First-principles data

orthorhombic Ge2IrRu (No. 26)
functional: r2SCAN
lattice parameter a: 3.080 angstrom
unit-cell parameter b: 6.561 angstrom
unit-cell parameter c: 5.894 angstrom
density: 12.23 g/cm3
mean nearest-neighbour distance: 2.484 angstrom

monoclinic Ca2IrPtZn (No. 8)
functional: r2SCAN
lattice parameter a: 7.031 angstrom
unit-cell parameter b: 8.698 angstrom
unit-cell parameter c: 4.146 angstrom
density: 8.640 g/cm3
mean nearest-neighbour distance: 2.735 angstrom
average distance from Pt to its 10 nearest neighbors: 2.901 angstrom

monoclinic N6ScY5 (No. 12)
functional: r2SCAN
lattice parameter a: 5.923 angstrom
unit-cell parameter b: 10.26 angstrom
unit-cell parameter c: 5.920 angstrom
density: 5.615 g/cm3
mean nearest-neighbour distance: 2.383 angstrom
lattice parameter β (conventional cell): 109.5 degrees

orthorhombic Cu2S3Sn (No. 44), -2% biaxial strain in the (001) plane
functional: r2SCAN
lattice parameter a: 3.799 angstrom
unit-cell parameter b: 11.26 angstrom
unit-cell parameter c: 5.520 angstrom
density: 4.809 g/cm3
mean nearest-neighbour distance: 2.306 angstrom
minimum distance from S to its nearest neighbors: 2.281 angstrom
observed: unstrained Cu2S3Sn (cubic, F-43m): density = 4.69 g/cm³ (X-ray density)

Y2TeSe3 (P-4m2)
functional: PBEsol
lattice parameter a: 4.126 angstrom
unit-cell parameter c: 8.334 angstrom
density: 6.347 g/cm3
mean nearest-neighbour distance: 2.900 angstrom

monoclinic Se2Te (No. 5), -0.8% uniaxial strain along [010]
functional: HSE06+D3
lattice parameter a: 8.050 angstrom
unit-cell parameter b: 4.342 angstrom
unit-cell parameter c: 5.211 angstrom
density: 5.209 g/cm3
mean nearest-neighbour distance: 2.441 angstrom
minimum distance from Se to its nearest neighbors: 2.380 angstrom

rhombohedral CaS2Sr (No. 166)
functional: r2SCAN
lattice parameter a: 4.155 angstrom
unit-cell parameter c: 20.37 angstrom
density: 3.137 g/cm3
mean nearest-neighbour distance: 2.914 angstrom

chalcopyrite AgAlSe2, at 1 GPa
functional: r2SCAN
lattice parameter a: 5.975 angstrom
unit-cell parameter c: 10.85 angstrom
density: 5.019 g/cm3
mean nearest-neighbour distance: 2.452 angstrom
minimum distance from Se to its nearest neighbors: 2.387 angstrom
first-shell Se bond distance (max.): 2.647 angstrom
observed: AgAlSe2 (I-42d) at ambient pressure: a = 5.95, c = 10.71 Å (experiment); AgAlSe2 (chalcopyrite, I-42d) at ambient pressure: density = 5.07 g/cm³ (X-ray)

rhombohedral CCdN2 (No. 166)
functional: r2SCAN
lattice parameter a: 3.556 angstrom
unit-cell parameter c: 14.58 angstrom
density: 4.754 g/cm3
mean nearest-neighbour distance: 1.517 angstrom
minimum distance from Cd to its nearest neighbors: 2.378 angstrom
first-shell Cd bond distance (max.): 2.378 angstrom
observed: a = 3.532, c = 14.555 Å (diffraction)

MgSc3Pd2 (P4/mmm)
functional: r2SCAN
lattice parameter a: 3.375 angstrom
unit-cell parameter c: 10.29 angstrom
density: 5.272 g/cm3
mean nearest-neighbour distance: 2.889 angstrom

trigonal CaF6InMn (No. 149)
functional: PBEsol
lattice parameter a: 5.662 angstrom

tetragonal Ba3CoN2O (No. 123)
functional: r2SCAN
lattice parameter a: 4.061 angstrom
unit-cell parameter c: 9.241 angstrom
density: 5.609 g/cm3
mean nearest-neighbour distance: 2.311 angstrom

tetragonal Sb2V (No. 140)
functional: r2SCAN
lattice parameter a: 6.567 angstrom
unit-cell parameter c: 5.577 angstrom
density: 8.132 g/cm3
mean nearest-neighbour distance: 2.826 angstrom
minimum distance from V to its nearest neighbors: 2.789 angstrom
first-shell V bond distance (max.): 2.845 angstrom
observed: a = 6.554, c = 5.638 Å (C16)

HfZrCo2Zn (Imm2), +2.25% uniaxial strain along [010]
functional: r2SCAN
lattice parameter a: 3.992 angstrom
unit-cell parameter b: 5.295 angstrom
unit-cell parameter c: 7.356 angstrom
density: 9.676 g/cm3
mean nearest-neighbour distance: 2.481 angstrom
minimum distance from Hf to its nearest neighbors: 2.624 angstrom

tetragonal As2BiCsZn4 (No. 123), at 1.5 GPa
functional: r2SCAN
lattice parameter a: 4.220 angstrom
unit-cell parameter c: 10.94 angstrom
density: 6.416 g/cm3
mean nearest-neighbour distance: 2.696 angstrom
minimum distance from Cs to its nearest neighbors: 3.730 angstrom
first-shell Cs bond distance (max.): 4.220 angstrom

hexagonal Au2MgScSi2 (No. 187)
functional: r2SCAN
lattice parameter a: 4.190 angstrom
unit-cell parameter c: 6.894 angstrom
density: 8.226 g/cm3
mean nearest-neighbour distance: 2.596 angstrom